Computed values

| crystal | space group | case | theory | remark | result | expt. |
|---|---|---|---|---|---|---|
| orthorhombic W6Ta | Fmmm | - | r²SCAN | doubtful: it includes the strain energy of another functional's geometry | formation energy per atom -0.02 eV atom⁻¹ | - |
| K2NiF4-type MnSr2O4 | - | - | GGA-PBE | doubtful | conduction-band effective mass 0.38 m0 | - |
| V4Pb4O13 | P1 | - | PBE+U | - | formation energy per atom -2.09 eV atom⁻¹ | - |
| WCu2S4 | - | 2D sheet | HSE | - | computed bandgap 2.31 eV | - |
| WMoSe2Te2 | P-6m2 | - | rVV10 | - | G_VRH 30.04 GPa; E_Hill 73.91 GPa; C11 143.0 GPa; C12 34.03 GPa; C13 14.15 GPa | - |
| rhombohedral HfMg2SiO6 | R3 | uniaxial [0001] strain of +2.4%, laterally clamped | GGA-PBE | - | average distance from each atom to its closest neighbor 1.906 angstrom; minimum first-shell distance around O 1.793 angstrom; longest O bond length in the first coordination shell 2.195 angstrom | - |
| rutile-type MgH2 | - | - | r²SCAN | - | cell volume per atom 10.0 A^3/atom | volume 10.27 Å³/atom (diffraction) |
| tetragonal CuSnPF | P4/mmm | - | LDA+U | - | cell volume per atom 16.3 A^3/atom | - |
| orthorhombic TiNaSSe | Pmm2 | - | GGA-PBEsol | - | DOS within ~0.2 eV of E_F 0.657 states/eV per atom; spin polarization P close to the Fermi level 71.87 %; maximum local spin moment 0.713 Bohr magnetons | - |
| InGaN2 | P-4m2 | +1% biaxial strain in the (001) plane | GFN1-xTB (tight binding) | without LO-TO splitting | highest Γ-point phonon frequency 430 cm⁻¹ | - |
| orthorhombic PtSnS4 | Imma | +4.5% [100]/[010] shear strain | HSE06@PBE | - | computed minimum vertical band gap 1.823 eV | - |
| tetragonal ZrSrO3 | I4/mcm | under uniaxial strain of +1.6% in the [001] direction | rigid-ion Morse (force field) | - | cell volume per atom 14.2 A^3/atom | unstrained ZrSrO3 (Pnma): volume 13.79 Å³/atom (diffraction) |
| tetragonal ZnCd2Te3 | I-4m2 | pressure: 2 GPa | BLYP | - | computed bandgap 0.56 eV | - |
| L12 GaFe3 | Pm-3m | ferromagnetically ordered | GGA-PBE | - | DOS within ~0.4 eV of E_F 0.608 states/eV per atom; spin polarization P close to the Fermi level -24.40 %; maximum local spin moment 2.365 Bohr magnetons | GaFe3 (Fm-3m): ordered moment 1.7 μB (for Fe) |
| orthorhombic HfSeO5 | Pnma | - | GGA-PBEsol | doubtful: it includes the strain energy of another functional's geometry | formation energy per atom -1.88 eV atom⁻¹ | - |
| Sn2GeSi7 | R3m | -3% biaxial strain in the (0001) plane | PET-OMAD-S (machine-learned potential) | - | ΔE vs. the undeformed cell 19.53 meV atom⁻¹; mean in-plane stress σ_∥ (positive = tensile) -4.711 GPa | - |
| P2Se3 | - | 2D sheet, uniaxial ΔL/L_0 = +2% along the in-plane direction orthogonal to a shortest lattice vector | PET-OMAD-S (machine-learned potential) | - | ΔE vs. the undeformed cell 1.960 meV atom⁻¹; uniaxial stress (tension positive) 0.676 N/m | - |
| Al2B3Sb5 | R3m | - | PET-OMat-S (machine-learned potential) | - | G_VRH 36.44 GPa; E_Hill 92.35 GPa; C11 110.3 GPa; C12 29.34 GPa; C13 43.24 GPa; C33 155.2 GPa | - |
| hexagonal ordered CdSe0.5Te0.5 | P-6m2 | - | PW91 | doubtful: it includes the strain energy of another functional's geometry | formation energy per atom -0.34 eV atom⁻¹ | - |
| hexagonal MoZrN2 | P-6 | - | SevenNet-l3i5 (machine-learned potential) | - | K_0 261 GPa | - |
| hexagonal CuSe | P6_3mc | - | PBE+D3 | doubtful: it includes the strain energy of another functional's geometry | relative energy E_rel (reference: P63/mmc structure) 13.65 meV atom⁻¹ | - |
| alpha-Ge3N4 | - | - | r²SCAN | - | formation energy per atom -0.16 eV atom⁻¹ | Ge3N4 (phase not stated): formation enthalpy -15.1 kcal/mol (298 K) |
| hexagonal ordered W0.5Mo0.5Te2 | P-6m2 | ε_biax = +3% in the (0001) plane, all other strains zero | rev-vdW-DF2 | - | average distance from each atom to its closest neighbor 2.756 angstrom; minimum first-shell distance around Mo 2.754 angstrom; longest Mo bond length in the first coordination shell 2.754 angstrom | - |
| rhombohedral ZnNiLa2S6 | R-3 | - | GGA-PBE | - | a 6.918 angstrom; c-axis lattice parameter 14.48 angstrom; ρ 4.931 g/cm³; average distance from each atom to its closest neighbor 2.447 angstrom; minimum first-shell distance around Ni 2.319 angstrom; longest Ni bond length in the first coordination shell 2.319 angstrom | - |